Simulation summary

DFT-r2SCAN run on Hf2PS (R3m) finished: ħω_p = 4.35 eV, rms band velocity at the Fermi level = 4.72 ×10⁵ m/s, product of electrical resistivity ρ and carrier mean free path λ = 12.6 ×10⁻¹⁶ Ω m², plasma frequency along the direction where it is lowest = 4.04 eV, largest principal value of ωp = 4.90 eV, ρλ along the most favorable axis = 9.76 ×10⁻¹⁶ Ω m²
r²SCAN+rVV10 run on monoclinic La6P5F (No. 12) finished: ħω_p = 3.30 eV, rms band velocity at the Fermi level = 6.13 ×10⁵ m/s, product of electrical resistivity ρ and carrier mean free path λ = 28.2 ×10⁻¹⁶ Ω m², plasma frequency along the direction where it is lowest = 3.06 eV, largest principal value of ωp = 3.44 eV, ρλ along the most favorable axis = 26.1 ×10⁻¹⁶ Ω m²
DFT-r2SCAN run on Fe10AlB3 (Fm-3m) finished: ħω_p = 2.59 eV, rms band velocity at the Fermi level = 2.48 ×10⁵ m/s, product of electrical resistivity ρ and carrier mean free path λ = 21.5 ×10⁻¹⁶ Ω m², charge-current spin polarization Pj = 53 %
DFT-r2SCAN run on tetragonal AuIr2Ti3 (No. 123) finished: ħω_p = 4.41 eV, rms band velocity at the Fermi level = 3.98 ×10⁵ m/s, product of electrical resistivity ρ and carrier mean free path λ = 11.2 ×10⁻¹⁶ Ω m², plasma frequency along the direction where it is lowest = 3.49 eV, largest principal value of ωp = 4.80 eV, ρλ along the most favorable axis = 9.51 ×10⁻¹⁶ Ω m²
DFT-r2SCAN run on cubic ZnPtNiZr (No. 216) finished: ħω_p = 3.12 eV, rms band velocity at the Fermi level = 3.76 ×10⁵ m/s, product of electrical resistivity ρ and carrier mean free path λ = 19.8 ×10⁻¹⁶ Ω m²
DFT-r2SCAN run on tetragonal AlAuPt6 (No. 123) finished: ħω_p = 5.69 eV, rms band velocity at the Fermi level = 4.36 ×10⁵ m/s, product of electrical resistivity ρ and carrier mean free path λ = 7.27 ×10⁻¹⁶ Ω m², plasma frequency along the direction where it is lowest = 5.35 eV, largest principal value of ωp = 5.85 eV, ρλ along the most favorable axis = 7.05 ×10⁻¹⁶ Ω m²
DFT-r2SCAN run on Ni6SnSb (P4/mmm) finished: ħω_p = 3.08 eV, rms band velocity at the Fermi level = 3.25 ×10⁵ m/s, product of electrical resistivity ρ and carrier mean free path λ = 17.8 ×10⁻¹⁶ Ω m², plasma frequency along the direction where it is lowest = 2.83 eV, largest principal value of ωp = 3.20 eV, ρλ along the most favorable axis = 16.4 ×10⁻¹⁶ Ω m²
r²SCAN+rVV10 run on monoclinic Bi2In (No. 11) finished: ħω_p = 4.31 eV, rms band velocity at the Fermi level = 8.19 ×10⁵ m/s, product of electrical resistivity ρ and carrier mean free path λ = 23.4 ×10⁻¹⁶ Ω m², plasma frequency along the direction where it is lowest = 3.22 eV, largest principal value of ωp = 4.79 eV, ρλ along the most favorable axis = 19.0 ×10⁻¹⁶ Ω m²
DFT-r2SCAN run on Y8S7 (Fm-3m) finished: ħω_p = 3.14 eV, rms band velocity at the Fermi level = 3.79 ×10⁵ m/s, product of electrical resistivity ρ and carrier mean free path λ = 21.7 ×10⁻¹⁶ Ω m²
r²SCAN+rVV10 run on 1T-PtSe2 finished: ħω_p = 0.95 eV, rms band velocity at the Fermi level = 3.24 ×10⁵ m/s, product of electrical resistivity ρ and carrier mean free path λ = 186 ×10⁻¹⁶ Ω m², plasma frequency along the direction where it is lowest = 0.88 eV, largest principal value of ωp = 1.06 eV, ρλ along the most favorable axis = 151 ×10⁻¹⁶ Ω m²; vs experiment: plasma energy 1.09 eV (in the basal plane, at 10 K, from infrared reflectivity, on a single crystal)
DFT-r2SCAN run on MgRhZn (Imma) finished: ħω_p = 5.39 eV, rms band velocity at the Fermi level = 6.86 ×10⁵ m/s, product of electrical resistivity ρ and carrier mean free path λ = 12.3 ×10⁻¹⁶ Ω m², plasma frequency along the direction where it is lowest = 3.64 eV, largest principal value of ωp = 6.30 eV, ρλ along the most favorable axis = 9.32 ×10⁻¹⁶ Ω m²
DFT-r2SCAN run on orthorhombic Pd4Yb3Ge4 (No. 71) finished: ħω_p = 2.67 eV, rms band velocity at the Fermi level = 2.12 ×10⁵ m/s, product of electrical resistivity ρ and carrier mean free path λ = 18.9 ×10⁻¹⁶ Ω m², plasma frequency along the direction where it is lowest = 2.10 eV, largest principal value of ωp = 3.29 eV, ρλ along the most favorable axis = 12.2 ×10⁻¹⁶ Ω m²